When Ga$_{2}$TeS$_{4}$ (space group C2/m) is calculated with HSE06+D3, the computed smallest direct gap is 2.401 eV.
When Hg$_{2}$WO$_{4}$ (space group C2/c) is calculated with MACE-MPA-0+D3(BJ) (machine-learned potential), the highest Gamma-point phonon wavenumber of the calculated cell is 836.5 cm^-1.
We ran HSE12s on BaTaN$_{3}$ (space group Cmcm) and found that its volume per atom is 17.7 Å³ per atom.
When L12 HfPt$_{3}$ (ε$_{biax}$ = -2.25% in the (001) plane) is calculated with HSE06 hybrid DFT, the N(E) within ~0.2 eV of E$_{F}$ is 0.045 states/eV per atom, the strain energy is 20.45 meV atom⁻¹ and the average in-plane stress (tensile positive) is -9.759 GPa.
We ran HSE06 hybrid DFT on HgZn$_{4}$S$_{2}$Se$_{3}$ (space group R3m) and found that its computed smallest direct gap is 1.801 eV.
We ran DFT (PBEsol) on CaLaAgTe$_{3}$ (space group P2$_{1}$/m) (remark: without LO-TO splitting) and found that its highest Γ-point phonon frequency is 192 cm^-1.
When NbAs$_{2}$ (space group C2/m) (ε$_{biax}$ = -3% in the (100) plane) is calculated with rVV10, the computed bandgap energy is 0.00 eV. Experiment gives unstrained NbAs2 (C2/m) a band gap of 0 eV (a metal, no gap).
When BiSbTe2I2 (space group Pm) is calculated with DSH, the computed bandgap energy is 1.48 eV.
We ran r2SCAN meta-GGA on YScIn2N4 (space group I-4m2) (+4.5% biaxial strain in the (001) plane) and found that its strain energy is 37.42 meV atom⁻¹ and its average in-plane stress (tensile positive) is 9.529 GPa.
We ran r2SCAN meta-GGA on MgCdHgTe$_{3}$ (space group Cm) and found that its bulk modulus K is 39 GPa.
We ran DFT (PBEsol) on Ir$_{2}$InGe (space group P4/mmm) and found that its volume per atom is 15.4 Å³ per atom.
We ran HSE06 hybrid DFT on Pd$_{3}$Pt$_{3}$Ag$_{2}$ (space group P2/m) and found that its volume per atom is 15.5 Å³ per atom.
We ran optB88-vdW on Y$_{2}$GaTe (space group R$\bar{3}$m) (in the unit cell of La$_{2}$GaTe) and found that its N(E) within ~0.2 eV of E$_{F}$ is 0.579 states/eV per atom and its average v$_{F}$ is 3.944 10⁵ m/s.
We ran r2SCAN+rVV10 on Ge$_{2}$PtSe$_{2}$S$_{4}$ (space group Cm) and found that its volume per atom is 20.8 Å³ per atom.
We ran r2SCAN meta-GGA on ScSb2 (space group I4/mcm) and found that its ρ$_{0}$ × λ (∥ c) is 9.639 10⁻¹⁶ Ω m².
We ran r2SCAN meta-GGA on SrBe$_{2}$As$_{2}$ (space group I4/mmm) and found that its computed bandgap energy is 0.95 eV.
When Au$_{2}$ZnIn$_{2}$Se$_{4}$S (space group Cm) is calculated with HSE12s+SOC, the computed bandgap energy is 0.37 eV.
When Ti$_{3}$MoC$_{4}$ (space group R$\bar{3}$m) is calculated with HSE06 hybrid DFT (remark: without LO-TO splitting), the highest Γ-point phonon frequency is 762 cm^-1.
We ran HSE06 hybrid DFT on YNbO$_{4}$ (space group P2/c) (remark: doubtful: it includes the strain energy of another functional's geometry) and found that its E$_{form}$ is -3.37 eV atom⁻¹.
We ran r2SCAN meta-GGA on BaTa$_{2}$O$_{6}$ (space group P$\bar{3}$1m) (ε$_{biax}$ = +1.5% in the (11$\bar{2}$0) plane) (remark: without LO-TO splitting) and found that its highest Γ-point phonon frequency is 769 cm^-1.
We ran DFT-LDA on zinc-blende AlP (space group F-43m) and found that its volume per atom is 20.1 Å³ per atom.
When CdPb$_{5}$Se$_{6}$ (space group C2/m) is calculated with DFT (PBEsol), the bulk modulus K is 55 GPa.
When LaFe$_{2}$C$_{2}$ (space group I4/mmm) ((001)-plane biaxial strain: +4.5%, cell clamped out of plane) is calculated with DFT-LDA, the N(E) within ~0.2 eV of E$_{F}$ is 0.603 states/eV per atom.
When CsZnInBr$_{5}$Cl (space group P1) is calculated with PET-OMAD-S (machine-learned potential), the Hill-averaged shear modulus G$_{H}$ is 5.79 GPa, the isotropic Young's modulus in the Voigt–Reuss–Hill (VRH) scheme is 15.44 GPa, the highest Gamma-point phonon wavenumber of the calculated cell is 237.8 cm^-1, the enthalpy of mixing ΔH$_{mix}$ from the P312 end members CsZnInCl$_{6}$ and CsZnInBr$_{6}$ is -0.253 meV atom⁻¹, the Poisson's ratio (Hill) is 0.333 and the longitudinal wave speed c$_{L}$ in a polycrystal is 2.430 km/s.
When In$_{2}$Ga$_{2}$S$_{3}$Se (space group Cm) is calculated with HSE12s, the computed smallest direct gap is 1.891 eV.
We ran PET-OMat-S (machine-learned potential) on SrSnSeO$_{6}$ (space group P312) and found that its bulk modulus K is 92 GPa.
We ran r2SCAN meta-GGA on monoclinic HfMo$_{2}$O$_{8}$ (space group C2/c) ((001)-plane biaxial strain: +2%, cell clamped out of plane) and found that its ⟨d$_{NN}$⟩ is 1.835 Å, its min. Hf–1NN distance is 2.147 Å and its largest Hf–ligand distance in the first coordination shell is 2.350 Å.
We ran DFT (PBEsol) on ScIn$_{2}$GaN$_{4}$ (space group C2/m) (ε$_{biax}$ = +3% in the (010) plane) and found that its frequency of the lowest Γ-point optical mode (negative values denote imaginary frequencies) is -91.00 cm^-1.
When BaCaAu2Ag2 (space group P-3m1) (at 2 GPa) is calculated with DFT (PBEsol), the volume per atom is 23.9 Å³ per atom.
When Zn$_{2}$GaAl$_{2}$ (space group P2/m) is calculated with vdW-DF-cx, the N(E) within ~0.2 eV of E$_{F}$ is 0.325 states/eV per atom.
We ran HSE03 on Mg$_{6}$AgSn (space group P4/mmm) (in the unit cell of Mg$_{6}$InSn) and found that its computed bandgap energy is 0.00 eV.
We ran DFT (PBEsol) on VRe (space group Pm-3m) and found that its room-temperature resistivity is 9.4 micro-ohm cm.